Computed values

Cs₂AuCuTe₂ (C2/m, No. 12); LDA; ΔEf -0.5 eV/atom
NaCd₂GaO₄ (I-42m, No. 121); PBEsol (remark: doubtful); mean electronic dielectric constant ε∞ 4.666; polarization-averaged long-wavelength refractive index 2.160
In3GaAl2PN5 (Cm); PET-MAD-S 1.6 (machine-learned potential); average volume per atom 14 Å3/atom
La₂Cu₂O₅ (Pbam, No. 55), (100) biaxial strain, ε = -1.6%; r2SCAN; average volume per atom 12 Å3/atom; vs experiment: unstrained La2Cu2O5 (Pbam): volume 12.44 Å³/atom (10 K, diffraction)
CoPd₂ (Immm, No. 71), (001) biaxial strain, ε = +2.25%; WC; density of states N(E) averaged over approximately EF ± 0.2 eV 0.960 states/eV per atom; average vF 3.270 10⁵ m/s; near-EF spin polarization -71.24 %; maximum site-projected spin moment 2.075 Bohr magnetons
Ca₃FeNb₂O₉ (P-3m1, No. 164); SevenNet-0 (machine-learned potential); average volume per atom 13 Å3/atom
Hf₂TaV₃C₄ (P-3m1, No. 164); HSE06; calculated band gap Eg 0.0 eV
Na3AsS4 (I-42m), on the lattice of Ag3AsS4; evGW@r2SCAN; calculated smallest valence-to-conduction band gap at the same k-point 5.423 eV
YAgS₂ (C2/m, No. 12); r2SCAN; calculated smallest valence-to-conduction band gap at the same k-point 2.405 eV
Y₂Co₂In (Immm, No. 71); PET-OMat-S (machine-learned potential); bulk modulus B0 85 GPa
CoCu₃Al₂ (P4mm, No. 99); PBEsol; density of states N(E) averaged over approximately EF ± 0.2 eV 0.413 states/eV per atom
AgInTe₂ (P2₁, No. 4); LDA; energy relative to the Pna21 ordering 30.07 meV atom⁻¹
tetragonal KNbO₃, shear strain of +1.8% between the [110] and [001] directions; WC; calculated band gap Eg 2.0 eV
K₃In₂Br₅ (I4/mmm, No. 139); evGW@r2SCAN; calculated band gap Eg 3.6 eV
WMoIrCu (Pmm2, No. 25), +2% uniaxial strain parallel to [010]; vdW-DF2; density of states N(E) averaged over approximately EF ± 0.2 eV 0.681 states/eV per atom; average vF 4.195 10⁵ m/s
Sc3Ag2Hg (P4/mmm); PET-OMat-S (machine-learned potential); softest optical mode frequency at q = 0 (negative if unstable) 61.17 1/cm
CdBi₂S₄ (R-3m, No. 166); r2SCAN+D3(BJ); ΔEf -0.6 eV/atom
Hf₂NbIn (Cmcm, No. 63); HSE06; density of states N(E) averaged over approximately EF ± 0.2 eV 0.674 states/eV per atom
Na₃Mn₂BiO₆ (C2, No. 5), ε_biax = +2.25% in the (001) plane, all other strains zero; mBJ; calculated smallest valence-to-conduction band gap at the same k-point 2.393 eV
Nb₅Se₄ (I4/m, No. 87); r2SCAN; ΔEf -0.8 eV/atom
Ge2SnSSe2 (Imm2); PBE0; calculated smallest valence-to-conduction band gap at the same k-point 0.619 eV
RuAl₂ (I4/mmm, No. 139), +1% uniaxial strain parallel to [110]; TASK; calculated band gap Eg 0.0 eV; vs experiment: unstrained RuAl2 (Fddd): band gap 0.3 eV (polycrystal, 95% dense, Arrhenius fit of resistivity above 500 K)
IrNiPd4 (Amm2), -0.75% biaxial strain in the (001) plane; PBEsol; magnetic moment 0.3 μB/atom
YbPd2Pt (P4/mmm), +0.8% biaxial strain in the (001) plane; PBEsol; average volume per atom 16 Å3/atom
Ca₃LaRh₄Sn₈ (Cm, No. 8), external pressure of 3 GPa; HSE06; average volume per atom 22 Å3/atom
Ta₂B (I4/mcm, No. 140), [100] axis strained by +3%, remaining dimensions unchanged; PET-OMat-S (machine-learned potential); ΔE vs. the undeformed cell 17.86 meV atom⁻¹; uniaxial normal stress (compression negative) 13.54 GPa
ε-Ag₃Sn; MACE-MPA-0 (machine-learned potential); average volume per atom 19 Å3/atom; vs experiment: volume 18.49 Å³/atom (diffraction)
ZrPdSi (P6₃mc, No. 186); HSE06; density of states N(E) averaged over approximately EF ± 0.2 eV 0.188 states/eV per atom
NbCo4Ge6 (I-42m); PET-OMat-S (machine-learned potential); softest optical mode frequency at q = 0 (negative if unstable) 41.25 1/cm
Mg₂Ge₂P₃As (Amm2, No. 38), ordered P1 structure with 50% unlike-atom pairs; r2SCAN; ΔEf -0.3 eV/atom
C₇H₅IO₂ (P2₁, No. 4), external pressure of 4.5 GPa; HSE06+D3(BJ) (remark: doubtful); electron effective mass m* 1.69 m₀
Sr₅Bi₂OS (P4/mmm, No. 123); PBEsol+D3(BJ) (remark: doubtful: the result may owe much to the strain of another method's geometry); calculated smallest valence-to-conduction band gap at the same k-point 0.774 eV